Calculated properties

1. Ge2N2O (Cmc21), (110) surface, 19.7 Å film: HSE06@PBE calculated bandgap 3.46 eV
2. In2PAs (P3m1), (11-20) surface, 8.4 Å film: HSE06@PBE calculated bandgap 1.89 eV
3. alpha-vanadium(V) oxide, (010)-oriented surface, thickness t = 5.8 Å: HSE06 calculated bandgap 2.94 eV [experimental value: bulk V2O5 (orthorhombic layered (Pmmn)): optical gap = 2.3 eV (single crystal, 300 K, transmission EELS)]
4. WFeGa2Ge2 (P-4m2): AM05 calculated bandgap 0.00 eV
5. Al2Ga2P2AsSb (No. 8): HSE06@PBE calculated bandgap 1.24 eV
6. rock-salt sodium bromide (No. 225), (110)-oriented surface, thickness t = 12.6 Å: PBE calculated bandgap 3.70 eV [experimental value: bulk NaBr (Fm-3m): band gap = 7.1 eV]
7. TaAs (tantalum arsenide) (No. 109), (110)-oriented surface, thickness t = 4.9 Å: PBE calculated bandgap 0.00 eV
8. corundum-type indium(III) oxide, (10-11)-oriented surface, thickness t = 9.2 Å: PBE0@PBE calculated bandgap 2.94 eV [experimental value: bulk In2O3 (corundum (α), R-3c): optical gap = 3.7 eV]
9. zinc-blende SiSn: GLLB-SC calculated bandgap 0.89 eV
10. Pb6S5Se (C2/m), (100) surface, 6.4 Å film: r2SCAN calculated bandgap 0.00 eV
11. Al2CTe, slab cut parallel to the (11-20) plane, thickness ≈ 7 Å, indices referred to the ordered cell: GLLB-SC calculated bandgap 2.18 eV
12. Y2TeO6 (No. 148), (10-11)-oriented surface, thickness t = 19.5 Å: PBE calculated bandgap 2.79 eV